Simulation summary

Ca$_6$Y$_7$Sb$_3$O$_{24}$ (P$\bar{1}$) | r2SCAN | formation energy -3.1 eV per atom
Nd$_2$Cu$_2$O$_5$ (Pbam) | r2SCAN (remark: 4f levels left out) | calculated band gap 0.9 eV
GaGeTe$_2$ (P3m1) | r2SCAN+D4 | magnetic moment 0.0 μB per atom
Ba$_2$SrCu$_3$O$_6$ (C2/m) | r2SCAN | volume 15 Å³ per atom
ordered Ga$_{0.8}$Al$_{0.2}$As (I$\bar{4}$) | HSE06 | calculated band gap 1.7 eV; vs expt.: Ga0.8Al0.2As (alloy, F-43m): band gap 1.7 eV (film, host layers of quantum well solar cell)
TiWO$_4$ (C2/m) | r2SCAN | density 7.65 g/cm³ | energy above competing phases 27 meV/atom | cohesive energy 6.69 eV/atom | states at Fermi level 0.30 per eV per atom
Pt$_2$ZrAl (Fm$\bar{3}$m) | r2SCAN | magnetic moment 0.0 μB per atom
BaVSi$_2$O$_7$ (I4/m) | r2SCAN+U | largest atomic moment 0.70 μB | magnetisation 0.00 T | lead of parallel spins over the best other order -2 meV per magnetic atom
KPdCrF$_6$ (F$\bar{4}$3m), element: Pd | r2SCAN+U+V (U and V by linear response) | largest moment of an atom by r2SCAN+U+V 2.48 μB
ordered Ba$_{0.5}$Sr$_{0.5}$RuO$_3$ (Pmma) | r2SCAN | density 6.92 g/cm³ | energy above competing phases 24 meV/atom | cohesive energy 5.37 eV/atom | states at Fermi level 0.24 per eV per atom
Pd$_2$ScO$_4$ (I4$_1$/a) | r2SCAN | density 7.04 g/cm³ | energy above competing phases 10 meV/atom | cohesive energy 5.08 eV/atom | states at Fermi level 0.15 per eV per atom
Na3Fe2S4 (Cm) | r2SCAN | volume 22 Å³ per atom; vs expt.: Na3Fe2S4 (Pnma): volume 21.00 Å³/atom (diffraction)
La$_2$MnCo$_3$ (R$\bar{3}$m) | PBE | volume 17 Å³ per atom
Y2UTe6 (Immm, No. 71) | PBE | density 6.88 g/cm³ | energy above competing phases 125 meV/atom | cohesive energy 4.16 eV/atom | states at Fermi level 0.31 per eV per atom
Lu2TeO6 (Aea2) | HSE06 | calculated band gap 2.6 eV
CH$_3$SCl$_3$ (P$\bar{1}$) | r2SCAN+D4 | formation energy -0.3 eV per atom